- Al2InAs2Sb (Pm, No. 6), on the lattice of GaAl2As2Sb: PBEsol (remark: without LO-TO splitting) ω_max(Γ) 382 1/cm
- Sb3AlNAs3 (Cm, No. 8): HSE06 (remark: doubtful: it relaxed to a cell whose proportions differ from the given one's by over 8%) formation energy from the elements 0.13 eV atom⁻¹
- LaCaSi2 (Cmcm, No. 63): r2SCAN D(E) averaged from about 0.2 eV below to about 0.2 eV above EF 0.483 states/eV per atom
- Mo2TaN (Cmmm, No. 65): PBEsol calculated band gap 0.00 eV
- WN2 (tungsten dinitride) (Fd-3m, No. 227): PET-OMAD-S (machine-learned potential) min. optical phonon freq. at Γ (imag. as negative) 53.46 1/cm
- B2 CuPd: PBEsol total EPC strength λ 0.116, electron mean free path λ (300 K) 26.95 nm
- Pb3SiGe4 (Amm2): r2SCAN D(E) averaged from about 0.2 eV below to about 0.2 eV above EF 0.144 states/eV per atom
- α-quartz silica (P3_221, No. 154): mBEEF cell volume per atom 13.0 Å3/atom [expt.: volume 12.54 Å³/atom (diffraction)]
- Al2Sc6CN (Fm-3m, No. 225), +2.4% uniaxial strain along [111]: r2SCAN+rVV10 D(E) averaged from about 0.2 eV below to about 0.2 eV above EF 0.320 states/eV per atom, elastic strain energy 6.516 meV atom⁻¹, σ_uniaxial (tensile > 0) 4.966 GPa
- ZnPdAu6 (I4/mmm): PET-MAD-S 1.6 (machine-learned potential) min. optical phonon freq. at Γ (imag. as negative) 51.04 1/cm
- Ag4SiGeSe6 (Cm, No. 8): PET-OMat-S (machine-learned potential) (remark: without LO-TO splitting) ω_max(Γ) 406 1/cm
- SrPtGe3 (I4mm), +2.4% uniaxial strain along [001]: PBEsol min. optical phonon freq. at Γ (imag. as negative) 89.62 1/cm
- Na2KCsTe2 (P4mm, No. 99): HSE06 calculated band gap 2.67 eV
- GaCu4Y (Cmmm, No. 65): r2SCAN+SOC cell volume per atom 15.0 Å3/atom
- AuAg2Sr (R3m, No. 160): r2SCAN resistivity ρ at 300 K 14.4 μΩ-cm
- AgYS2 (P2_12_12_1, No. 19): r2SCAN hole conductivity effective mass (directional harmonic mean) 0.744 mₑ
- In2C (P63/mmc): r2SCAN+SOC formation energy from the elements 0.67 eV atom⁻¹
- K2Te (potassium telluride) (Fm-3m, No. 225), +4.5% uniaxial strain along [001]: r2SCAN elastic strain energy 5.325 meV atom⁻¹, σ_uniaxial (tensile > 0) 0.865 GPa
- GdKPo2 (P6_3/mmc, No. 194): HSE06 magnetic moment 1.75 μB/atom
- La2CaGeO (P4/mmm, No. 123): r2SCAN density ρ 5.748 g cm⁻³, mean NN distance 2.623 Å, unit-cell edge length a 5.010 Å, length of lattice vector c 4.679 Å, Ge-site bond length averaged over the 12 nearest neighbours 3.466 Å
- BiRbFr2H2F4 (I4/mmm, No. 139): HSE12 me* 0.77 mₑ
- Ga3AgBa (I4mm, No. 107), +2.4% biaxial strain in the (001) plane, other dimensions held: r2SCAN mean NN distance 2.881 Å, min. Ag–1NN distance 2.708 Å, maximum first-shell Ag–neighbour separation r_max 2.746 Å
- Ni2La2AsSb (Amm2, No. 38): PBEsol+DMFT calculated band gap 0.00 eV
- Rb2Cs2HFBr2 (P2/m, No. 10): HSE06 calculated band gap 4.42 eV